Calculated properties

formula & space group & experiment & theory & shear elastic modulus [GPa] & Young's modulus E [GPa] \\
\hline
As1 Rb1 Te2 Y2 & P6$_3$/mmc & - & r2SCAN+rVV10 & 28 & 68 \\
Th2TeSe3 & Pmn21 & - & r2SCAN+rVV10 & 35 & 92 \\
Ta7Fe6 & R-3m & Young's modulus = 257 GPa (nanoindentation) & r2SCAN & 97 & 251 \\
N2 Na1 Ta1 & R$\bar{3}$m & - & r2SCAN+rVV10 & 111 & 267 \\
MoSeCl & P-1 & - & r2SCAN+rVV10 & 19 & 51 \\
C15 Li1 Nb12 S6 Ta6 & P$\bar{3}$1m & - & r2SCAN & 83 & 204 \\
Ni1 Si2 Sr2 & P2$_1$/m & - & r2SCAN & 26 & 66 \\
Al2 Ti1 V1 & I4/mmm & - & r2SCAN & 66 & 166 \\
Na2MnPt9Si5 & C2 & - & r2SCAN & 37 & 101 \\
La2 N4 Sc1 Zr1 & P2/m & - & r2SCAN & 107 & 267 \\
K5 Mn2 O12 & P$\bar{1}$ & - & r2SCAN & 11 & 28 \\
Al1 C2 N1 Si2 & Cmc2$_1$ & - & r2SCAN & 170 & 405 \\
Cu1 Sn3 Zr5 & P6$_3$/mcm & - & r2SCAN & 70 & 176 \\
Co3 Ga1 Ta2 & P6$_3$/mmc & - & PBEsol & 98 & 259 \\
Na3AlTe3 & Cmce & - & r2SCAN+rVV10 & 7 & 19 \\
O19 Sc2 Zr8 & P$\bar{4}$m2 & - & r2SCAN+rVV10 & 88 & 233 \\
Au2 Ca5 Pb4 & Pbam & - & r2SCAN & 20 & 52 \\
Ag5Hf2F13 & C2/m & - & r2SCAN+rVV10 & 15 & 41 \\
H1 Hf5 O12 Sc1 & P2$_1$/c & - & r2SCAN & 97 & 247 \\
N4 Ta1 Ti3 & R$\bar{3}$m & - & r2SCAN & 184 & 459 \\
Fe2Pd7 & P-31m & - & r2SCAN & 55 & 150 \\
Cu1 K1 O3 Rb4 & Immm & - & r2SCAN & 8 & 21 \\
Ag1 As1 In2 Se2 & I$\bar{4}$m2 & - & r2SCAN+rVV10 & 16 & 44 \\
Ba1 Ca2 N1 Te1 & P4/mmm & - & PBEsol & 29 & 71 \\
Be1 S2 Sr1 & I$\bar{4}$2d & - & r2SCAN & 27 & 70 \\
Cu2 Sb1 & P4/nmm & Young's modulus = 101 GPa (intermetallic grain in 70Bi-20Sb-10Cu solder, nanoindentation) & r2SCAN & 40 & 107 \\
Al5 Ga1 Se6 & C2/m & - & r2SCAN+rVV10 & 19 & 46 \\
Lu2IrO6 & P42/mnm & - & r2SCAN & 71 & 188 \\
Ag3 O12 Sc2 V3 & Ia$\bar{3}$d & - & r2SCAN & 30 & 81 \\
Cu1 In10 Li1 Rh8 & P4/m & - & r2SCAN+rVV10 & 40 & 109 \\
Cd4 S5 Zn1 & P3m1 & - & r2SCAN+rVV10 & 17 & 48 \\
Ba1 Pt5 & P6/mmm & - & r2SCAN & 68 & 179 \\